Simulation summary

We ran PBE on Mg substituting for Zn in Al3GaZn2O8 (space group R-3m, rhombohedral) (site fraction 1/4) and found that its lattice constant a is 5.809 Å, its lattice constant c is 14.40 Å, its mean distance from the doped site to its 4 nearest neighbours is 1.974 Å and its change in volume per atom is -0.079 %. In experiments on InSe (layered, R3m), the electron affinity is 4.45 eV (few layers). When a 2D slab of InSe (space group R3m, rhombohedral) (2-layer-thick film) is calculated with optB86b-vdW, the electron affinity is 4.8 eV. When the (100) face of Al5N3As2 (space group I-4m2, tetragonal) (5.3 Å thick film) is calculated with PBE, the density of states within about 0.2 eV of the Fermi level is 0.109 states/eV per atom. When the (100) face of HfSiO4 (space group Pmn2_1, orthorhombic) (4.5 Å thick film) is calculated with PBEsol, the surface energy is 1.6 J/m2. When the (010) face of Zn4S2SeTe (space group Cm, monoclinic) (8.1 Å thick film) is calculated with PBE, the computed band gap is 2.0 eV. When the (11-20) face of B2PSb (space group P3m1, trigonal) (8.7 Å thick film) is calculated with HSE03, the computed smallest direct gap is 1.173 eV. We ran PBEsol on La substituting for Zr (site 1 of 2) in ordered Hf0.25Zr0.75O2 (space group P-4m2, tetragonal) (8.33% La doping) and found that its lattice constant a is 3.605 Å, its lattice constant c is 10.41 Å, its mean distance from the doped site to its 4 nearest neighbours is 2.357 Å and its change in volume per atom is 2.279 %. When Ga3Na2 (space group I4/mmm, tetragonal) is calculated with LDA, the highest zone-centre vibration of the computed cell is 325.7 cm⁻¹. We ran PW91 on ZrHfGeSiO8 (space group I-4, tetragonal) (remark: doubtful) and found that its hole mass (harmonic mean over directions) is 1.566 m_e. We ran PBEsol+U on Re substituting for Cr in Rb3Cr2Cl9 (space group P63/mmc) (1 in 4) and found that its net spin moment of the cell is 11.01 μB and its largest spin moment on one atom is 3.091 μB. We ran PBE on a neutral H interstitial in spinel CdIn2O4 (space group Fd-3m) (28-atom cell) and found that its computed widest gap near the Fermi level is 0.760 eV and its computed gap between filled and empty levels is 0.000 eV. We ran LDA on a neutral H interstitial in CaCuF4 (space group I4/mcm) (24-atom cell, from the pure elements) (remark: doubtful: it includes the strain energy of another functional's geometry) and found that its defect formation energy is -1.9 eV.